First-principles data

hybrid DFT (HSE06) gives ordered AlS0.5Se0.5 (space group P-6m2, #187) a calculated Eg of 1.83 eV.
r2SCANh predicts that cesium tin(IV) iodide double perovskite has a calculated Eg of 0.76 eV.
AM05 predicts that La2B4O8BrCl (space group P1, #1) has a calculated Eg of 3.94 eV.
HSE06@PBE predicts that the (110) surface of RbAu (space group Pm-3m) (11.9 Å film) has a calculated Eg of 1.19 eV.
DFT (LDA) predicts that the (100) surface of tetragonal YOF (space group P4/nmm) (9.5 Å film) has a calculated Eg of 3.69 eV. As measured, bulk YOF (R-3m) has a band gap of 7.2 eV (powder).
vdW-DF-cx gives P2-sodium cobalt oxide(11-20) surface (space group P63/mmc, #194) (d_slab = 4.4 Å) a calculated Eg of 0.00 eV.
HSE06@PBE gives trigonal lithium niobate(11-20) surface (d_slab = 5.2 Å) a calculated Eg of 5.44 eV. Measurements on bulk LiNbO3 (R3c) find a band gap of 4.0 eV (approximate value).
MS2 gives ZrCu2P2(0001) surface (space group P-3m1, #164) (d_slab = 18.3 Å) a calculated Eg of 0.00 eV.
DFT (PBE) predicts that PdTiSi2(110) surface (space group Pmc21, #26) (d_slab = 8.8 Å) has a calculated Eg of 0.00 eV.
DFT (PBEsol) gives Ga2InPAs2 (space group Imm2, #44) a calculated Eg of 0.28 eV.
HSEsol gives AgAlO2 (space group P63/mmc) a calculated Eg of 2.94 eV. When AgAlO2 (Pna21) is measured, the optical gap is 2.8 eV (give or take 0.1, at an unstated temperature, by diffuse reflectance, on a powder).
DFT (PBEsol) gives SnGe2SeTe2(11-20) surface (space group P3m1, #156) (d_slab = 8.4 Å) a calculated Eg of 0.49 eV.